Calculated properties

With HSE06@PBE, we obtain for GaAl2As3 (P3m1, #156) a theoretical band gap of 1.64 eV. With HSE06, we obtain for Cd4Se3Te (P3m1) (+3% uniaxial strain along [0001], other dimensions held) a theoretical band gap of 0.81 eV. With PBE+D3(BJ), we obtain for Zr4S5SeTe2 (P3m1, #156) (at 2 GPa) a theoretical band gap of 0.00 eV. With PBE, we obtain for Ni2GeSi (Pmm2, #25) (+2.4% strain along [100], no Poisson relaxation) a theoretical band gap of 0.00 eV. Measurements on YIr2Si2 (P4/nmm) at ambient pressure find a band gap of 0 eV (a metal, no gap). Calculations on YIr2Si2 (I4/mmm) (at 9 GPa) with PBE yield a theoretical band gap of 0.00 eV. With PBE, we obtain for Sr2RuSnO6 (C2/m) a theoretical band gap of 0.00 eV. With LDA (VWN), we obtain for PdRu (P4/mmm, #123) (in the NiRu lattice) a theoretical band gap of 0.00 eV. With GLLB-SC, we obtain for Zn4S3Se (P3m1, #156) (under biaxial strain of +1.5% in the (0001) plane) a theoretical band gap of 2.90 eV. Experiment gives unstrained SiC (6H, P63mc) a band gap of 3.0 eV (298 K). Calculations on 6H-SiC (P6_3mc, #186) (under biaxial strain of -2.4% in the (11-20) plane) with LDA yield a theoretical band gap of 1.71 eV. With PBE, we obtain for Co2GeSi (P21) (-2.4% biaxial strain in the (100) plane, other dimensions held) a theoretical band gap of 0.00 eV. With PBE, we obtain for TaNbO5 (Pm, #6) (under biaxial strain of +1.6% in the (001) plane) a theoretical band gap of 1.43 eV. When GeS0.25Se0.75 (alloy, Pnma) is measured, the band gap is 1.27 eV (nanostructure, diffuse reflectance). Calculations on Ge4SSe3 (Pm, #6) with HSE06 yield a theoretical band gap of 1.32 eV. Calculations on tetragonal BaO2 with PBE0@PBE yield a theoretical band gap of 4.66 eV. With PBEsol, we obtain for PbSn2SSe2 (P-3m1) a theoretical band gap of 0.00 eV. Calculations on MgGeNP (P3m1) with HSE06 yield a theoretical band gap of 2.15 eV. Calculations on WVSe4 (P2_1/c, #14) (magnetic ordering: ferromagnetic) with HSE06 yield a theoretical band gap of 0.00 eV. With r2SCAN, we obtain for Na3NbS4 (I-43m, #217) a theoretical band gap of 2.13 eV. With PBEsol, we obtain for Zn2HfSnO6 (R3, #146) a theoretical band gap of 2.63 eV. With rSCAN, we obtain for GaBAsSb (Pmm2) a theoretical band gap of 0.00 eV. With PBE, we obtain for Cd2AsH (R3m, #160) (at 2 GPa) a theoretical band gap of 0.00 eV. With HSE06, we obtain for RbTaO3 (Pm-3m) a theoretical band gap of 3.31 eV. Calculations on Ag2Si2O5 (P2, #3) with r2SCAN yield a theoretical band gap of 1.48 eV. Calculations on HfTi3Si4 (Pmmm, #47) (under biaxial strain of +4.5% in the (010) plane) with PBE yield a theoretical band gap of 0.00 eV. Calculations on SnSiO4 (Cmmm, #65) (+1.6% strain along [100], no Poisson relaxation) with PBE0@PBE yield a theoretical band gap of 4.52 eV. With HSE06, we obtain for a nanosheet of HfSnN2Cl2 a theoretical band gap of 3.17 eV. Calculations on a nanosheet of Sb2Te3 with HSEsol yield a theoretical band gap of 0.98 eV. Calculations on GaAlN2 (Pmn2_1, #31) with GW (G0W0 from PBE) yield a theoretical band gap of 4.11 eV. With revPBE, we obtain for YCuOS (Pmm2) (+2.4% biaxial strain in the (001) plane) (remark: doubtful: so small a gap may close between the k-points) a theoretical band gap of 0.03 eV. With PBE, we obtain for YTaCu2Si4 (P4mm) (+2.4% biaxial strain in the (110) plane, other dimensions held) a theoretical band gap of 0.00 eV. With HSEsol, we obtain for a nanosheet of InI (biaxial in-plane strain ε = +0.8%) a theoretical band gap of 2.55 eV. With PBEsol, we obtain for Ti4Ir7Co (C2/m, #12) a theoretical band gap of 0.00 eV. With GW (G0W0 from PBE), we obtain for HAlO2 (Cmc21) a theoretical band gap of 8.11 eV.